1. TiW$_{2}$NbCo$_{8}$ (space group P3m1, no. 156): PBEsol volume 11.8 Å3/atom
2. ordered Mo$_{0.5}$W$_{0.5}$N (space group P$\bar{6}$m2, no. 187): PBEsol unit-cell edge length a 2.849 Å, c lattice constant 11.41 Å, mass per unit volume 12.74 g/cc, average nearest-neighbor distance 2.156 Å, minimum first-shell distance around W 2.143 Å, first-shell W bond distance (max.) 2.184 Å
3. nevskite (BiSe), +0.5% biaxial strain in the (0001) plane: GFN1-xTB (tight binding) energy difference ΔE with respect to the unstrained lattice 0.295 meV per atom, average of the two in-plane principal stresses (tension taken as positive) 0.376 GPa
4. ReMoO$_{6}$ (space group P4/mmm, no. 123), -1% biaxial strain in the (001) plane: PBE theoretical band gap E$_{g}$ 0.00 eV
5. Ta2ZrN3 (space group P-6): PET-OMat-S (machine-learned potential) volume 12.1 Å3/atom
6. Ti$_{5}$Nb$_{2}$C$_{3}$N$_{4}$ (space group R3m, no. 160), at 4 GPa: GFN1-xTB (tight binding) volume 8.7 Å3/atom
7. IrPt (space group R$\bar{3}$m, no. 166), +3% biaxial strain in the (10-10) plane, other dimensions held: r2SCAN min. optical phonon freq. at Γ (imag. as negative) 91.95 cm-1
8. ZrSiO$_{4}$ (space group F$\bar{4}$3m, no. 216): PBE average high-frequency dielectric constant 2.312, orientationally averaged refractive index in the long-wavelength limit 1.520, signed birefringence (n$_{ε}$ − n$_{ω}$) 0.000 [measured: ZrSiO4 (zircon, I41/amd): electronic permittivity 3.84 (above 10^12 Hz), refractive index 1.96 (at 589 nm, average over directions), size of the birefringence 0.059 (high-type zircon)]
9. Ti$_{3}$TaSi$_{8}$ (space group C222, no. 21): SevenNet-l3i5 (machine-learned potential) volume 14.3 Å3/atom
10. GeSe, nanosheet, +3% biaxial strain in its plane: r2SCAN orientationally averaged effective hole mass (harmonic average) 0.336 mₑ
11. ilmenite TiFeO$_{3}$ (space group R$\bar{3}$, no. 148), +1% uniaxial strain along [0001]: SevenNet-0 (machine-learned potential) energy difference ΔE with respect to the unstrained lattice 0.401 meV per atom, uniaxial stress σ (positive in tension) 1.195 GPa
12. W3MoO12 (space group Amm2), -1.2% uniaxial strain along [010]: PBE volume 14.3 Å3/atom
13. Co$_{2}$Pd$_{3}$Si$_{10}$ (space group I4/mmm, no. 139): MACE-MPA-0 (machine-learned potential) min. optical phonon freq. at Γ (imag. as negative) -40.70 cm-1
14. face-centered cubic Co: PBEsol volume 10.4 Å3/atom [measured: volume 11.13 Å³/atom (291 K, diffraction)]
15. CoCl$_{2}$, nanosheet, +1.2% biaxial strain in its plane: PBE (remark: without LO-TO splitting) highest optical phonon frequency at Γ 236 cm-1
16. BaPbZr2O6 (space group I4mm), +1% uniaxial strain along [100]: PBEsol (remark: doubtful) average electron effective mass 0.57 mₑ